First-principles data

Crystal & Space group & System & Method & Remark & Result & measured \\
\hline
Sb2Se3 & P-3m1 & - & rev-vdW-DF2 & - & formation energy -0.24 eV/atom & Sb2Se3 (phase not stated): formation enthalpy -133 kJ/mol (298.15 K, derived from enthalpy of mixing at 935 K, liquid mixing calorimetry) \\
Sr2RuN2 & I4/mmm & - & LDA & without LO-TO splitting & highest zone-center phonon 824 cm-1 & - \\
layered hexagonal MgMoN2 & - & -3% biaxial strain in the (10-10) plane & r2SCAN & - & volume 9.2 Å³/atom & unstrained MgMoN2 (P63/mmc): volume 9.68 Å³/atom (298 K, diffraction) \\
TaWAu8 & Cmmm & - & PET-MAD-S 1.6 (machine-learned potential) & - & lowest optical phonon at the zone centre (negative if imaginary) 37.87 cm⁻¹ & - \\